When HgMg2SSe2 (No. 44) is calculated with DFT (PBE), the formation energy from the elements is -0.91 eV atom⁻¹.

When rutile-type rhodium(IV) oxide is calculated with DFT (PBEsol), the electronic DOS in a window of about ±0.2 eV centered on the Fermi energy is 0.593 states/eV per atom, the isotropically averaged Drude plasma energy is 3.747 eV, the in-plane Drude plasma frequency is 3.903 eV, the c-axis Drude plasma frequency is 3.413 eV, the orientationally averaged ρλ figure of merit is 11.03 10⁻¹⁶ Ω m² and the in-plane ρλ product is 10.69 10⁻¹⁶ Ω m².

We ran PET-OMAD-S (machine-learned potential) on CdZnTe2 (P3m1) and found that its volume is 31.1 Å3/atom.

When GeSi2N4 (Imma) (-1.6% biaxial strain in the (001) plane) is calculated with DFT (PBEsol), the a is 5.495 angstrom, the b-axis length is 5.515 angstrom, the lattice parameter c is 8.010 angstrom, the mass per unit volume is 5.058 g/cc, the average nearest-neighbour interatomic distance is 1.814 angstrom and the d_min(Ge–first shell) is 1.934 angstrom.

We ran r2SCAN meta-GGA on CSi7 (No. 6) and found that its electronic DOS in a window of about ±0.2 eV centered on the Fermi energy is 0.052 states/eV per atom, its Hill-averaged shear modulus GH is 76.71 GPa, its Hill-averaged Young's modulus is 186.2 GPa, its ν_VRH is 0.214, its Vickers hardness HV from an empirical formula is 11.58 GPa and its longitudinal sound velocity vl (polycrystalline) is 9.183 km s⁻¹.

We ran PBEsol+D3 on t-tellurium (remark: without LO-TO splitting) and found that its top zone-centre optical mode is 127 cm-1. Measurements on Te (P3121) find a highest zone-centre phonon of 144 cm⁻¹ (crystalline tellurium (helical chains), Raman spectroscopy).

We ran DFT (PBE) on Sn2W (No. 180) (remark: doubtful: the gap is so narrow that the bands may be crossed or inverted) and found that its theoretical minimum direct band gap is 0.401 eV.

We ran HSE06@PBE on a two-dimensional (2D) nanosheet of GeSb2Se4 and found that its theoretical VBM–CBM gap is 0.49 eV.

We ran HSE06@PBE on SSe2TeZn4 (No. 82) (+2.25% strain along the [100] axis, no transverse cell relaxation) and found that its theoretical minimum direct band gap is 1.950 eV.

We ran DFT (PBEsol) on magnesium metasilicate (MgSiO3) (No. 8) and found that its formation energy from the elements is -2.59 eV atom⁻¹. Experiment gives MgSiO3 (I) a formation enthalpy of -1548.9 kJ/mol (298.15 K, HF solution calorimetry).

When Ge3Ta5C5Sn3 (P3m1) is calculated with rSCAN, the theoretical VBM–CBM gap is 0.00 eV.

We ran AM05 on CaKNbO6Zr (No. 216) and found that its average electron effective mass is 0.46 m₀.

When HfTaTe4 (No. 10) is calculated with PW91, the electronic DOS in a window of about ±0.2 eV centered on the Fermi energy is 0.513 states/eV per atom.

We ran revPBE on AgZr3 (No. 221) and found that its electronic DOS in a window of about ±0.2 eV centered on the Fermi energy is 1.406 states/eV per atom and its mean magnitude of the group velocity on the Fermi surface is 2.613 10⁵ m/s.

We ran DFT (PBE) on HfO8SiZr2 (No. 82) (under an applied pressure of 20 GPa) and found that its theoretical minimum direct band gap is 4.444 eV.

When Hg2SeTe6Zn5 (No. 44) is calculated with DFT (PBE), the volume is 30.4 Å3/atom.